Calculated properties

TlSc$_{2}$P in R$\bar{3}$m | Boltzmann equation in r2SCAN (remark: without scattering by electrons; metallic, and in good metals electrons carry most of the heat; the lattice part leaves out scattering by electrons, so may be too high) | ratio of the best direction's lattice thermal conductivity to the worst's at 300 K by the Boltzmann equation in r2SCAN 1.23 | lattice thermal conductivity in its worst direction at 300 K by the Boltzmann equation in r2SCAN 3.75 W/(m K) | mean lattice thermal conductivity in r2SCAN at 300 K 4.04 W/(m K)
Sr4V4O11 in Cmmm | DFT-HSE06 | calculated least direct gap 0.46 eV
Ir$_{2}$USi$_{2}$ in I4/mmm, (112)-oriented surface | DFT-r2SCAN | surface energy 2.0 J/m2
LiAsTeO$_{6}$ in P$\bar{3}$1c, (0001)-oriented surface | DFT-r2SCAN | ionization potential 7.9 eV
wurtzstannite copper cadmium germanium sulfide, temperature: 300 | r2SCAN+rVV10 | lattice thermal conductivity along c at 300 K by the Boltzmann equation in r2SCAN 4.64 W/(m K)
HfTaN in P3m1, spin-orbit: if heavy | the Boltzmann equation for a metal (on r2SCAN's electron-phonon coupling, with PBEsol's spin-orbit correction) | phonon-limited resistivity at 300 K in r2SCAN, with any correction for spin-orbit coupling 21.37 μΩ cm | phonon-limited resistivity at 300 K along the best direction in r2SCAN, with any correction for spin-orbit coupling 15.52 μΩ cm | ratio of the highest to the lowest resistivity by direction in r2SCAN, with any correction for spin-orbit coupling 1.70 | mean free path of electrons at 300 K in r2SCAN, with any correction for spin-orbit coupling 13.8 nm | Drude lifetime of the electrons at 300 K 20.4 fs | resistivity at 300 K of a square wire 8 nm wide in r2SCAN, with any correction for spin-orbit coupling 42.4 μΩ cm
Sn$_{3}$PdBa in I4mm, spin-orbit: if heavy | the bands' velocities (r2SCAN, with PBEsol's spin-orbit correction) | plasma energy in r2SCAN, with any correction for spin-orbit coupling 4.42 eV
Ga$_{2}$Sr$_{3}$N$_{4}$ in Pnna, carriers: electrons | HSE06 with spin-orbit coupling where it matters, over all directions | electron effective mass 0.28 m_e
Au$_{4}$KCs$_{8}$ in I4/m | DFT-r2SCAN | formation energy -0.2 eV/atom
In$_{2}$NiY in Cmcm | DFT-r2SCAN | volume 21 Å³/atom [lab value: volume 20.52 Å³/atom (diffraction)]
Hg$_{2}$AgBSe$_{4}$ in I$\bar{4}$2m, (001)-oriented surface | r2SCAN+rVV10 | ionization potential 5.1 eV
SnGa$_{2}$MgN$_{4}$ in I$\bar{4}$2m | DFT-r2SCAN | lattice thermal conductivity along a at 300 K by the Boltzmann equation in r2SCAN 65.85 W/(m K) | lattice thermal conductivity along b at 300 K by the Boltzmann equation in r2SCAN 65.85 W/(m K) | lattice thermal conductivity along c at 300 K by the Boltzmann equation in r2SCAN 67.98 W/(m K) | free path beyond which half of the heat is carried at 300 K by the Boltzmann equation in r2SCAN 296.8 nm | mean lattice thermal conductivity with one isotope of each element at 300 K by the Boltzmann equation in r2SCAN 73.74 W/(m K) | share of the heat-carrying phonons' scattering that is by four-phonon collisions at 300 K by the Boltzmann equation in r2SCAN 2.7 %